PBEsol predicts that VWCrN3 in P3m1 (using the TaWCrN3 cell parameters) has a density of states within about 0.2 eV of the Fermi level of 0.709 states/eV per atom, a spin polarisation near the Fermi level of 35.65 % and a largest spin moment on one atom of 0.909 μB.

PBEsol predicts that Ga3AlP3As in Cm (uniaxial strain ∥ [010]: -3%) has a lattice constant a of 12.94 Å, a lattice constant b of 3.774 Å, a lattice constant c of 6.796 Å, a density of 4.099 g/cm³, a mean distance to the nearest neighbour of 2.353 Å and a shortest distance from Ga to its first shell of neighbours of 2.339 Å.

r2SCAN gives HfZr2TiSi8 in Amm2 (remark: doubtful: it includes the strain energy of another functional's geometry) an energy of formation of -0.59 eV/atom.

PBE predicts that PNb2VO10 in Pm has a volume of 15.0 Å³/atom.

PBE+U predicts that Ba3LuV2O9 in P63/mmc has an energy of formation of -3.13 eV/atom.

PBEsol predicts that PdCoNi in I4mm has an energy of formation of 0.12 eV/atom.

PBEsol gives ThAu2 in P6/mmm (at 6 GPa) a volume of 20.9 Å³/atom. Experimentally, ThAu2 (P6/mmm) at ambient pressure has a volume of 22.25 Å³/atom (diffraction).

PBE gives CoPd3Bi4 in Cmc21 a net moment of 0.00 μB/atom.

r2SCAN+SOC predicts that TaZrW2 in P2/m (using the TaNbW2 cell parameters) has a density of states within about 0.2 eV of the Fermi level of 0.991 states/eV per atom and a mean Fermi velocity of 4.454 10⁵ m/s.

PET-OMat-S (machine-learned potential) predicts that Rb2LiBiCl6 in P4/mmm has a shear modulus (Hill average) of 7.76 GPa, a Young's modulus (Hill average) of 20.22 GPa, an elastic constant C11 of 55.07 GPa, an elastic constant C12 of 8.83 GPa, an elastic constant C13 of 8.10 GPa and an elastic constant C33 of 16.91 GPa.

SevenNet-0 (machine-learned potential) gives GaAlAsSb in Pmm2 a volume of 26.7 Å³/atom.

MACE-MPA-0+D3(BJ) (machine-learned potential) predicts that Hf2S3Se in P3m1 has an energy of formation of -1.62 eV/atom.

PBEsol gives YScSi2O7 in C2 a hole mass (harmonic mean over directions) of 2.344 m_e.

GFN1-xTB (tight binding) gives Ge3Si in P63mc a volume of 23.7 Å³/atom.

PBE predicts that rutile FeF2 in P42/mnm has a density of 4.158 g/cm³, a mean distance to the nearest neighbour of 1.995 Å, a lattice constant a of 4.727 Å, a lattice constant c of 3.355 Å and a mean distance from the Fe site to its 6 nearest neighbours of 2.099 Å. As measured, FeF2 (P42/mnm) has a density of 4.28 g/cm³ (rutile) and a = 4.694, c = 3.31 Å (rutile).

PBEsol predicts that a nanosheet of BiAs3Se3Te3 (using the BiSb3Se3Te3 cell parameters) (remark: doubtful: the gap is so narrow that the bands may be inverted) has a mean electron mass of 0.09 m_e.

r2SCAN predicts that Cr2In in I4/mmm (+1.8% [100]/[001] shear strain) has a density of states within about 0.2 eV of the Fermi level of 0.779 states/eV per atom, a mean Fermi velocity of 3.391 10⁵ m/s, an energy relative to the unstrained cell of 1.417 meV/atom and a shear stress of 1.744 GPa.

PBE gives thortveitite-type Sc2Si2O7 (+3% (001) biaxial strain) a lattice constant a of 6.750 Å, a lattice constant b of 8.835 Å, a lattice constant c of 4.615 Å, a density of 3.208 g/cm³, a mean distance to the nearest neighbour of 1.732 Å and a shortest distance from Si to its first shell of neighbours of 1.635 Å. Experiment gives Sc2Si2O7 (C2/m) a = 6.505, b = 8.501, c = 4.68 Å (295 K, powder X-ray diffraction, on the paper's own axes). Experiment gives unstrained Sc2Si2O7 (C2/m) a density of 3.39 g/cm³.

GLLB-SC gives GaScO3 in R3c a calculated band gap of 6.04 eV.

PET-OMat-S (machine-learned potential) gives Ga4PAs3 in R3m (-0.5% (0001) biaxial strain) a volume of 22.9 Å³/atom.

r2SCAN gives TaNbN2 in P-6m2 ((0001) in-plane biaxial strain of +3%, no out-of-plane cell relaxation) a calculated band gap of 0.00 eV.

PBEsol gives Mg3Cd2ZnSe6 in P1 (Cm order with 50% unlike pairs) a volume of 26.2 Å³/atom.

LDA gives Zr3TiO8 in P4/mmm (remark: doubtful) a mean electron mass of 1.33 m_e.

SevenNet-l3i5 (machine-learned potential) gives NaNbOH3 in P-1 (remark: doubtful: it relaxed to a cell whose proportions differ from the given one's by over 8%; without LO-TO splitting) a top optical phonon of 1797 cm-1.